Calculations on ZrTiN2O (Cm) with GLLB-SC yield a theoretical smallest direct gap of 2.848 eV.

With PW91, we obtain for CdCaAsCl (Pmm2, no. 25) (at 1 gigapascals) a theoretical band gap of 0.00 eV.

With MACE-MPA-0 (machine-learned potential), we obtain for L12 hafnium trialuminide a volume of 16.9 Å³ per atom.

Calculations on CaLiP (P-62m, no. 189) ((0001)-plane biaxial strain: +2%) with DFT (PBEsol) yield a theoretical band gap of 1.30 eV.

With r2SCAN meta-GGA, we obtain for zinc-blende beryllium sulfide (uniaxial strain ∥ [001]: -3%) a hole mass (harmonic mean over directions) of 0.455 m_e, an energy relative to the unstrained cell of 5.168 meV/atom and a uniaxial stress, positive in tension of -3.724 GPa.

Calculations on LaHgTe2 (R-3m, no. 166) with DFT-LDA yield a formation energy of -0.83 eV per atom.

Calculations on manganese telluride (Cmc21, no. 36) with DFT (PBEsol) yield a volume of 29.0 Å³ per atom. As measured, MnTe (P63/mmc) has a volume of 25.08 Å³/atom (diffraction).

With DFT (PBE), we obtain for ZrAgZnC2 (I-4m2) (at 6 GPa) a lowest optical phonon at the zone centre (negative if imaginary) of -38.98 cm⁻¹.